DFT results

At the PBEsol level, LiAgGa$_2$Te$_4$ [I$\bar{4}$2m] shows an E$_f$ of -0.38 eV per atom. In the lab, CuGaSe2 (I-42d) shows a formation enthalpy of -316.6 kJ/mol. According to PBEsol, copper gallium diselenide [P6$_3$/mmc] has an E$_f$ of -0.19 eV per atom. According to PBEsol, Ti3Fe6In2Ga [Immm] has an E$_f$ of -0.21 eV per atom. According to rVV10, WHf3S8 [P-6m2] has an E$_f$ of -1.27 eV per atom. At the r2SCAN level, Sr2ZnIn3 [Cm] shows an E$_f$ of -0.53 eV per atom. According to LDA, ordered Cd$_{0.25}$Hg$_{0.25}$Zn$_{0.5}$Te [Cm] (remark: doubtful: it includes the strain energy of another functional's geometry) has an E$_f$ of -0.26 eV per atom. According to MS-PBEl, W$_2$CoIr$_3$ [R$\bar{3}$m] (remark: not the ground state) has an E$_f$ of 0.12 eV per atom. According to optB88-vdW, barium metaplumbate [R$\bar{3}$] has an E$_f$ of -1.98 eV per atom. According to MS-B86bl, BaPbZr2O6 [Imm2] has an E$_f$ of -2.80 eV per atom. At the MS1 level, beta-Y$_2$NCl$_3$ shows an E$_f$ of -2.28 eV per atom. At the rVV10 level, Zr3Se3S2Te [P1] shows an E$_f$ of -1.36 eV per atom. According to LDA, Sb3GaN2As2 [Amm2] has an E$_f$ of 0.26 eV per atom. At the PET-MAD-S 1.6 (machine-learned potential) level, Zn2Ag2Al [I4/mmm] shows an E$_f$ of 0.00 eV per atom. According to HSE06, ordered HgSn$_{0.5}$Ge$_{0.5}$P$_2$ [I$\bar{4}$] has an E$_f$ of -0.01 eV per atom. According to BLYP, ordered Rh$_2$Ga$_{0.5}$Al$_{0.5}$Sn [Pmmm] (remark: doubtful: it includes the strain energy of another functional's geometry) has an E$_f$ of -0.31 eV per atom. According to vdW-DF-cx, Mo$_5$Nb$_3$ [P4/mmm] (remark: doubtful: it includes the strain energy of another functional's geometry) has an E$_f$ of -0.12 eV per atom. According to PBEsol, Mg2HgZn2Te5 [R3m] has an E$_f$ of -0.49 eV per atom. According to r2SCAN, Rb4Pd2As3P [Pm] has an E$_f$ of -0.63 eV per atom. Experiment gives Cu3Zn (phase not stated) a formation enthalpy of -30.1 kJ/mol (298 K). According to rSCAN, Cu3Zn [P-6m2] has an E$_f$ of -0.02 eV per atom. When TaPd3 (I4/mmm) is measured, the formation enthalpy is -144.4 kJ/mol (direct synthesis calorimetry at 1473 K). According to LDA, TiAl3-type TaPd$_3$ has an E$_f$ of -0.53 eV per atom. At the LDA level, K$_2$AlTlI$_6$ [R3] shows an E$_f$ of -1.23 eV per atom. At the PET-OMat-S (machine-learned potential) level, Zr4RuAlC2 [P-6m2] shows an E$_f$ of -0.59 eV per atom. At the LDA level, Sr$_2$BaAl [P4mm] shows an E$_f$ of -0.06 eV per atom. At the r2SCAN+D3(BJ)+SOC level, Ti2WNbSi4 [No. 25] (remark: doubtful: it includes the strain energy of another functional's geometry) shows an E$_f$ of -0.34 eV per atom.